Simulation summary

According to SevenNet-0 (machine-learned potential), defect chalcopyrite CdGa2Te4 in I-4 (-0.75% uniaxial strain along [001]) has an average volume per atom of 33.5 A^3/atom. Experiment gives unstrained CdGa2Te4 (I-4) a volume of 31.32 Å³/atom (diffraction). At the PET-OMat-S (machine-learned potential) level, rocksalt SnS in No. 225 shows an average volume per atom of 25.0 A^3/atom. Measurements on SnS (Fm-3m) find a volume of 24.39 Å³/atom (diffraction). According to GFN1-xTB (tight binding), zincblende Si₀.₅Ge₀.₅ (biaxial ε∥ = +1.2%, (110) plane) has an average volume per atom of 23.5 A^3/atom. At the DFT (PBEsol) level, ordered Ta₀.₂₅Nb₀.₇₅O₂ in No. 47 (biaxial ε∥ = +1%, (001) plane) shows an average volume per atom of 11.8 A^3/atom. At the CHGNet 0.3.0 (machine-learned potential) level, Ti₂ZrBa₃O₉ in No. 99 (biaxial ε∥ = -1.2%, (001) plane) shows an average volume per atom of 14.0 A^3/atom. At the PET-OMAD-S (machine-learned potential) level, HfSi₂O₆ in No. 21 shows an average volume per atom of 16.9 A^3/atom. According to DFT-LDA, HfOsSi in P-62m has an average volume per atom of 15.2 A^3/atom. At the PET-OMat-S+D3(BJ) (machine-learned potential) level, 1T-HfS₂ in No. 164 (biaxial ε∥ = +1%, (0001) plane) shows an average volume per atom of 21.8 A^3/atom. At the MACE-MPA-0 (machine-learned potential) level, Mg₆S₄TeSe in No. 146 shows an average volume per atom of 25.5 A^3/atom. At the r2SCAN meta-GGA level, A15 V3Ge in Pm-3n shows an average volume per atom of 13.3 A^3/atom. Experiment gives it a volume of 13.55 Å³/atom (diffraction). At the DFT (PBE) level, InPd₂Ni in No. 216 (at 4 GPa) shows an average volume per atom of 15.2 A^3/atom. At the revPBE level, zinc-blende GaSb in F-43m (+0.8% biaxial strain in the (110) plane) shows an average volume per atom of 31.0 A^3/atom. At the DFT (PBEsol) level, MnAl3 in Pm-3m shows an average volume per atom of 13.9 A^3/atom. At the PET-MAD-S 1.6 (machine-learned potential) level, zinc-blende GaAs in F-43m shows an average volume per atom of 22.8 A^3/atom. Measurements on it find a volume of 22.59 Å³/atom (diffraction). According to DFT (PBE), simple cubic Bi in No. 221 has an average volume per atom of 35.1 A^3/atom. In experiments on Bi (R-3m), the volume is 35.38 Å³/atom (diffraction). According to MACE-MPA-0 (machine-learned potential), o-P₂O₅ has an average volume per atom of 13.8 A^3/atom. As measured, it has a volume of 12.45 Å³/atom (diffraction).